Simulation summary

| Crystal | Symmetry | Case | experiment | Theory | Remark | Result |
|---|---|---|---|---|---|---|
| orthorhombic ZrMoPd$_{6}$ | No. 25 | - | - | SevenNet-l3i5 (machine-learned potential) | - | shear modulus (Hill average) 42.60 GPa; Young's modulus (Hill average) 118.3 GPa |
| delafossite silver indium oxide | - | biaxially strained by -3.6% in the (10$\bar{1}$0) plane | unstrained AgInO2 (3-layer polytype, R-3m): band gap 2.05 eV (powder, diffuse reflectance) | DFT-PBE | - | computed band gap 0.49 eV |
| Sr3AsSb | Pm-3m | - | - | GW (G0W0 from PBE) | - | computed band gap 0.64 eV |
| trigonal ordered Al$_{0.5}$Ga$_{0.5}$As | No. 156 | fixed AlGaP$_{2}$ cell | - | DFT-PBEsol | - | mean distance to the nearest neighbour 2.360 Å; mean distance from the As site to its 4 nearest neighbours 2.362 Å |
| bcc silver | - | - | - | GFN1-xTB (tight binding) | - | elastic constant C11 98.89 GPa; elastic constant C12 116.0 GPa; elastic constant C44 44.04 GPa |
| monoclinic lutetium tantalate | No. 13 | uniaxial strain ε = -0.75% along [100] | - | DFT-PBE | doubtful | mean electron mass 1.55 m_e |
| tetragonal MgPbO$_{2}$ | No. 129 | uniaxial [001] strain of +1.6%, laterally clamped | - | PET-OMAD-S (machine-learned potential) | - | energy relative to the unstrained cell 0.369 meV/atom; uniaxial stress, positive in tension 0.351 GPa |
| stannite-type copper zinc silicon sulfide | - | - | - | PBEsol+U | - | hole mass (harmonic mean over directions) 0.490 m_e |
| beta-zinc metaphosphate | - | uniaxial strain ε = -1% along [100] | unstrained ZnP2O6 (Cc): volume 13.17 Å³/atom (293 K, diffraction) | CHGNet 0.3.0 (machine-learned potential) | - | volume 14.0 Å³/atom |
| hexagonal NbMoS$_{4}$ | No. 187 | - | - | PBE+D3(BJ) | - | lattice constant a 3.226 Å; lattice constant c 11.97 Å; density 4.879 g/cm³; mean distance to the nearest neighbour 2.433 Å; shortest distance from S to its first shell of neighbours 2.415 Å; longest distance from S to its first shell of neighbours 2.451 Å |
| trigonal ordered Ga$_{0.375}$Al$_{0.625}$As | No. 156 | P3m1 configuration, 12% heteroatomic pairs | - | GFN1-xTB (tight binding) | - | energy relative to the P3m1 order with 25% unlike pairs 6.529 meV/atom |
| 3C-silicon carbide | - | uniaxial strain ε = -1% along [001] | unstrained SiC (F-43m): volume 10.35 Å³/atom (diffraction) | DFT-PBEsol | - | volume 10.4 Å³/atom |
| cubic SRO | - | 5 GPa | SrRuO3 (Pnma) at ambient pressure: volume 12.08 Å³/atom (diffraction) | DFT-PBEsol | - | volume 11.6 Å³/atom |
| tetragonal ZrCoAs | No. 111 | - | - | DFT (LDA) | doubtful: it includes the strain energy of another functional's geometry | energy relative to the F-43m order 444.8 meV/atom |
| SnPbSSe | - | freestanding sheet, isotropic in-plane strain of +0.75% | - | DFT (LDA) | - | mean distance to the nearest neighbour 2.660 Å; height between the outermost atoms 2.781 Å; shortest distance from S to its first shell of neighbours 2.635 Å; longest distance from S to its first shell of neighbours 2.732 Å |
| CdZnO2 | R3m | -1% biaxial strain in the (11-20) plane | - | PBE+D4 | - | energy relative to the unstrained cell 1.313 meV/atom; mean in-plane stress, positive in tension -1.458 GPa |